{"formula": "ordered Ge0.625Si0.375", "sg": "P3m1", "case": "ε = -2.4% along [11-20], all other strain components zero", "xc": "GFN1-xTB (tight binding)", "lowest zone-center optical phonon frequency (negative if imaginary) [cm⁻¹]": 45.33}
{"formula": "Cl2Sr", "sg": "Pnnm", "measured": "Cl2Sr (Fm-3m): static permittivity = 9.2 (at 3.75 MHz)", "xc": "PBEsol", "static dielectric constant ε0": 7}
{"formula": "ordered GaAs0.5Sb0.5", "sg": "P-4m2", "case": "under 1 GPa pressure", "measured": "GaAs0.5Sb0.5 (alloy, F-43m) at ambient pressure: band gap = 0.81 eV", "xc": "PBE+D4", "remark": "doubtful: the gap is so narrow that the bands may be crossed or inverted", "computed bandgap [eV]": 0.1}
{"formula": "ordered CdHf0.5Ti0.5O3", "sg": "R3", "case": "-1% (0001) biaxial strain", "xc": "PBEsol", "total energy per atom referenced to zero strain [meV atom⁻¹]": 2.665, "direction-averaged in-plane stress σip (positive for tension) [GPa]": -3.452}
{"formula": "epsilon-H2Ti", "sg": "I4/mmm", "case": "-1.6% (001) biaxial strain", "xc": "PBEsol", "N(E) within ~0.2 eV of EF [states/eV per atom]": 0.514, "average vF [10⁵ m/s]": 2.026, "total energy per atom referenced to zero strain [meV atom⁻¹]": 1.810, "direction-averaged in-plane stress σip (positive for tension) [GPa]": -1.241}
{"formula": "rhombohedral GeSe", "sg": "R3m", "measured": "GeSe (Pnma): band gap = 1.0 eV (single crystal, optical absorption)", "xc": "HSE06", "computed bandgap [eV]": 0.7}
{"formula": "ordered Zn2Sn0.5Si0.5O4", "sg": "F-43m", "case": "+1.2% [110]/[001] shear strain", "xc": "HSEsol", "computed bandgap [eV]": 3.2}
{"formula": "NaNbO3", "sg": "Pm-3m", "measured": "band gap = 3.29 eV (cubic perovskite)", "xc": "HSE06", "computed bandgap [eV]": 3.0}